Crystal  Space group  System  Theory  Remark  Highest-frequency Γ mode without LO–TO splitting [cm-1]  experimental value
γ-indium monoselenide  R3m, no. 160  +3% uniaxial strain along [0001], other dimensions held  PET-OMat-S+D3(BJ) (machine-learned potential)  without LO-TO splitting  219  unstrained InSe (gamma (layered), R3m): highest zone-centre phonon = 227 cm⁻¹ (Raman)
β-Ti3Au  Pm-3n  -  PBEsol  without LO-TO splitting  318  -
Zn2SSe  P3m1, no. 156  -  PET-MAD-S 1.6 (machine-learned potential)  without LO-TO splitting  294  -
CaFCl  F-43m  -  LDA  without LO-TO splitting  280  -
SnGe  F-43m  +1.5% biaxial strain in the (001) plane  GFN1-xTB (tight binding)  without LO-TO splitting  225  -
Rh-Cu-Al compound RhCuAl2  P4/mmm, no. 123  on the lattice of NiCuAl2  PBEsol  without LO-TO splitting  412  -
rubidium tin bromide (RbSnBr3)  Pm-3m, no. 221  at 2 GPa  PET-OMat-S (machine-learned potential)  without LO-TO splitting  103  -
Nd2ZnTiO6 (neodymium zinc titanium oxide)  P4/mmm, no. 123  -  MACE-MPA-0 (machine-learned potential)  without LO-TO splitting  682  -
Li2MnO2  Immm  -  PBEsol  not the ground state; doubtful: the run may have ended in a false, metastable or unconverged electronic or spin state; without LO-TO splitting  593  -
gallium(III) phosphide (GaP)  -  ultrathin sheet, on the lattice of GaAs  PBE  without LO-TO splitting  343  -
CaZnO2 (calcium zinc oxide)  P-4m2, no. 115  +1.5% biaxial strain in the (001) plane, other dimensions held  MACE-MPA-0+D3(BJ) (machine-learned potential)  without LO-TO splitting  442  -
Ni-Cu compound NiCu2  I4/mmm, no. 139  +1.6% biaxial strain in the (001) plane  LDA  without LO-TO splitting  268  -